formula	space group	system	functional	remark	result	observed
FePd3	Pm-3m, No. 221	using the Ni3Fe cell parameters	PBE	-	elastic constant C12 530.9 GPa; elastic constant C44 267.1 GPa; largest spin moment on one atom 2.858 μB; Poisson's ratio (Hill average) 0.367; longitudinal speed of sound in a polycrystal 7.668 km/s; transverse speed of sound in a polycrystal 3.518 km/s	unstrained FePd3 (ordered AuCu3 type, Pm-3m): ordered moment = 2.73 μB (for Fe)
CoFe7	Im-3m, No. 229	biaxially strained by -2% in the (001) plane	EAM (force field)	-	volume 11.5 Å³/atom	-
IrRu2NbO8	Imm2, No. 44	under 10 GPa	PBEsol	-	theoretical band gap 0.00 eV	-
W2RbO6	Fd-3m, No. 227	-	PW91	doubtful: it includes the strain energy of another functional's geometry	energy of formation -2.19 eV/atom	-
cinnabar (mercury sulfide)	-	-	r²SCAN+rVV10	-	volume 24.0 Å³/atom	volume = 23.55 Å³/atom (diffraction)
Ga2Zn3Cd3	Amm2, No. 38	-	PBEsol	doubtful	density of states within about 0.2 eV of the Fermi level 0.280 states/eV per atom	-
lanthanum copper oxyselenide	P4/nmm, No. 129	using the LaCuOTe cell parameters	PET-OMAD-S+D3(BJ) (machine-learned potential)	doubtful: it relaxed to a cell whose proportions differ from the given one's by over 8%	lowest optical phonon at the zone centre (negative if imaginary) -30.20 cm⁻¹	-
WTaS4	P-3m1, No. 164	-	PBE+D3(BJ)	-	lattice constant a 3.227 Å; lattice constant c 24.09 Å; density 7.536 g/cm³; mean distance to the nearest neighbour 2.436 Å	-
octalithium plumbate	R-3, No. 148	+6.75% shear deformation between [1-100] and [0001]	PBEsol	without LO-TO splitting	top optical phonon 635 cm-1	-
In3AlN4	P3m1	-	HSE06	-	theoretical band gap 1.29 eV	-
Al2O3	R-3	-0.8% biaxial strain in the (0001) plane	PBE0@PBE	-	theoretical smallest direct gap 8.518 eV	unstrained Al2O3 (α (corundum), R-3c): band gap = 9.0 eV (approximate value)
alpha-cristobalite silica	P41212, No. 92	-1% [110] uniaxial strain	PBE	-	static permittivity 4.0	unstrained SiO2 (cristobalite, P41212): static permittivity = 3.81 (ceramic, microwave frequency)
BaFeCoAs2	I-4m2	-1.2% biaxial strain in the (100) plane	MACE-MPA-0 (machine-learned potential)	-	energy relative to the unstrained cell 2.583 meV/atom; mean in-plane stress, positive in tension -1.775 GPa	-
Zn2Sn2P3As	C2	+2% biaxial strain in the (010) plane	PBEsol+U	-	mean electron mass 0.06 m_e	-
GaAl3O6	R3	-1% uniaxial strain along [11-20]	PBEsol	-	lattice constant a 4.832 Å; lattice constant c 13.15 Å; density 4.653 g/cm³; mean distance to the nearest neighbour 1.866 Å; shortest distance from Ga to its first shell of neighbours 1.901 Å; longest distance from Ga to its first shell of neighbours 2.106 Å	-
BeMgO2	P3m1, No. 156	+1.5% [1-100] uniaxial strain	PBEsol	-	lowest optical phonon at the zone centre (negative if imaginary) 211.3 cm⁻¹; mean electronic relative permittivity 3.127; long-wavelength refractive index (mean over directions) 1.768	-
CoRh	R-3m, No. 166	-	LDA	not the ground state; doubtful	net moment 0.71 μB/atom	-
Ga2SnO4	Ama2, No. 40	+2.25% shear deformation between [001] and [100]	HSE06@PBE	-	theoretical band gap 4.06 eV	-
Ti4HfS3Se7	P3m1, No. 156	-	r²SCAN+D3(BJ)	-	density of states within about 0.4 eV of the Fermi level 0.184 states/eV per atom	-
NbTi3	Pm-3m, No. 221	-	rev-vdW-DF2	-	theoretical band gap 0.00 eV	NbTi3 (phase not stated): band gap = 0 eV (a metal, no gap)
ZrHfS4	-	2D slab, uniaxial strain of +3.6% parallel to the shortest primitive vector	CHGNet 0.3.0 (machine-learned potential)	-	energy relative to the unstrained cell 5.913 meV/atom; uniaxial stress, positive in tension 1.398 N/m	-
hafnium monoboride	Fm-3m, No. 225	using the HfC cell parameters	r2SCAN	without LO-TO splitting	top optical phonon 543 cm-1	-
scandium tantalate	P21, No. 4	+0.5% [100] uniaxial strain	PBE	-	theoretical band gap 3.17 eV	-
Mo2WTaS8	Imm2, No. 44	biaxially strained by +3.6% in the (010) plane	PBE+D3(BJ)	-	density of states within about 0.4 eV of the Fermi level 0.212 states/eV per atom; energy relative to the unstrained cell 37.35 meV/atom; mean in-plane stress, positive in tension 8.845 GPa	-